| compound | symmetry | case | theory | remark | result | expt. |
|---|---|---|---|---|---|---|
| rock-salt InSb | Fm-3m | +0.5% biaxial strain in the (001) plane | r2SCAN | without LO-TO splitting | highest Γ-point phonon frequency 105 cm^-1 | unstrained InSb (zincblende, F-43m): highest zone-centre phonon 179.6 cm⁻¹ (300 K, polarized micro-Raman) |
| GaAl2 | P-3m1 | - | BLYP | - | V/N 18.7 A^3/atom | - |
| Cd3SeTe2 | P3m1 | - | bond-order (force field) | without LO-TO splitting | highest Γ-point phonon frequency 211 cm^-1 | - |
| WMo6CrN8 | Pm | -1% biaxial strain parallel to (001) | LDA | - | lattice parameter a 4.800 angstrom; unit-cell edge length b 2.771 angstrom; c lattice constant 11.24 angstrom; density ρ 10.26 g/cm³; average nearest-neighbor distance 2.098 angstrom; d_min(N–first shell) 2.041 angstrom | - |
| PbSO3 | P21/m | - | PBEsol | - | harmonic average of the effective mass of holes over crystal directions 2.676 m₀ | - |
| Zn3S2Se | P3m1 | +3% biaxial strain parallel to (0001) | optB88-vdW | - | computed smallest direct gap 1.311 eV | - |
| In2GaAlAs4 | Cm | - | PBEsol | - | formation energy per atom -0.27 eV atom⁻¹ | - |
| Fe7Co | C2/m | uniaxial strain ε = -1.5% along [001] | PBE | - | magnetization M 2.29 μB per atom | - |
| Zn2SSe | P3m1 | - | PBEsol | - | V/N 20.8 A^3/atom | - |
| SrFe2PbO6 | P4/mmm | - | PBEsol | doubtful: it includes the strain energy of another functional's geometry | formation energy per atom -1.66 eV atom⁻¹ | - |
| GeSb2STe3 | - | sheet, +3% uniaxial strain in its plane, at right angles to a shortest lattice vector, other dimensions held | PBE | doubtful: the k-points may have missed a band edge, or a crossing of bands | harmonic average of the effective mass of holes over crystal directions 0.296 m₀ | - |
| Sr2BiNbO6 | I4/m | - | PBE | - | harmonic average of the effective mass of holes over crystal directions 0.449 m₀ | - |